First-principles data

RbCaRhH6 in R3m by r2SCAN -> volume per atom 14.7 Å^3/atom
Na4Sn3O8 in P4132 by r2SCAN -> net magnetic moment μ 0.00 μB/atom
MnRuAs in P-62m by r2SCAN -> largest site-resolved magnetic moment 3.90 μB, abs(P(EF)) 50 %, min(E_non-FM) − EFM 37 meV per magnetic atom
KNi2S3 in P-3m1 by HSE06 -> theoretical band gap Eg 1.26 eV
Cr2UO6 in P-31m by r2SCAN+U -> volume per atom 11.2 Å^3/atom [observed: volume 11.07 Å³/atom (diffraction)]
B2 PdAl in Pm-3m by r2SCAN, from the optical spectrum -> intraband plasma energy ħω_p 8.29 eV
PtCdSn in R-3m by r2SCAN -> theoretical band gap Eg 0.00 eV
LiTlTeO3 in R3m by r2SCAN, static, by perturbation theory -> powder d_eff in the static limit 10.43 pm/V, maximum static nonlinear optical coefficient d over all directions for parallel polarisations 23.53 pm/V
Ca4LaN3 in R-3m by PBEsol, harmonic -> lowest non-acoustic phonon frequency at Γ using the PBEsol functional (negative values denote imaginary modes) 17 1/cm, highest Γ-point phonon frequency without LO-TO splitting (PBEsol) 475 1/cm, lowest phonon frequency at cell-doubling q-points (PBEsol, negative if imaginary) 9 1/cm, PBEsol minimum phonon frequency ω_min (negative if imaginary, otherwise set to 0) 0 1/cm, maximum phonon frequency (PBEsol) 475 1/cm, mean vibrational frequency calculated with the PBEsol functional 224 1/cm
BiCd4O(BO3)3 in Cm by r2SCAN with spin-orbit coupling -> VB-edge spin splitting Δv from r2SCAN 6 meV, CB-edge spin splitting Δc from r2SCAN 51 meV, Rashba parameter at the conduction band minimum (r2SCAN) 0.61 eV Å, fraction of the CBM spin texture along a single axis (r2SCAN) 97 %, r2SCAN overall share of conduction-band-edge spins along a single axis 82 %
α-aluminum(III) oxide in R-3c by a calculation of effective masses (r2SCAN on HSE06's structure, without spin-orbit coupling) -> minimum eigenvalue of the hole effective-mass tensor 2.20 mₑ, effective hole mass mh* along the direction of largest mass 4.65 mₑ, splitting between the top two valence bands at the VBM 0.05 eV, minimum interband spacing to the next-higher band over near-edge electron states 2.88 eV, smallest energy separation to the next band among states near the valence band maximum 0.00 eV
NbGeSb in P4/nmm by r2SCAN+rVV10 -> density 8.39 g/cm3, energy above the convex hull of competing phases -50 meV per atom, atomization energy per atom 4.95 eV per atom, total DOS at the Fermi energy 0.22 per eV per atom
Pd3Sc2Te3 in Imm2 by HSE06 -> theoretical lowest direct bandgap 1.02 eV
NaSnI3 in Imm2 by r2SCAN+rVV10 (remark: or more) -> maximum directional electron effective mass 50 mₑ
LiVO3 in R3c by at 0 K, PBE -> largest clamped electro-optic coefficient 18.94 pm/V, maximum n³r (clamped) 240.7 pm/V, highest ratio of constant-strain n³r to relative permittivity along the field 15.85 pm/V
Ta2NbN3S3 in P-1 by r2SCAN -> max(⟨me*⟩, ⟨mh*⟩) 0.56 mₑ